AgGdGe [P$\bar{6}$2m] by r2SCAN+rVV10 => volume 20.8 Å³/atom; vs experiment: volume = 20.92 Å³/atom (diffraction)
rhombohedral LaAlO3 [R-3c] by r2SCAN => volume 10.9 Å³/atom; vs experiment: volume = 11.05 Å³/atom (diffraction)